First-principles data

According to PBE0+D4, aluminum nitride (AlN) (F-43m, no. 216) (-1% [001] uniaxial strain) has a computed minimum direct energy gap of 6.058 eV. Measurements on AlN (F-43m) find a smallest direct gap of 5.93 eV (film, spectroscopic ellipsometry). According to DFT (PBEsol), NiRhAl3 (P3m1) has an enthalpy of formation of -0.72 eV per atom. According to AM05, VHf (P-6m2, no. 187) has a DOS near EF (about ±0.2 eV) of 1.426 states/eV per atom, an average electron speed at the Fermi level of 2.380 10⁵ m/s, a spin polarisation near the Fermi level of 44.53 % and a largest single-site spin moment (m_max) of 0.947 Bohr magnetons. At the PET-OMat-S (machine-learned potential) level, NbTi3ZrN5 (I4mm, no. 107) (-3% (001) biaxial strain) shows an atomic volume of 10.1 Å^3/atom. According to DFT (LDA), Al8YRb (C2/m, no. 12) (under biaxial strain of +1.5% in the (010) plane, other dimensions fixed) has an E_strained − E_unstrained of 4.306 meV/atom and a mean in-plane stress (negative in compression) of 2.165 GPa. According to PET-OMat-S (machine-learned potential), NbNi4Ge3 (Pm, no. 6) has an atomic volume of 13.6 Å^3/atom. According to PBE0, germanium carbide (GeC) (P63/mmc, no. 194) has a computed VBM–CBM gap of 1.76 eV. According to r2SCAN+rVV10, chromium diselenide (CrSe2) (Pa-3, no. 205) has a DOS near EF (about ±0.4 eV) of 0.356 states/eV per atom, a spin polarisation near the Fermi level of 16.79 %, a largest single-site spin moment (m_max) of 2.909 Bohr magnetons and a ΔE vs. 1T structure of 43.55 meV/atom.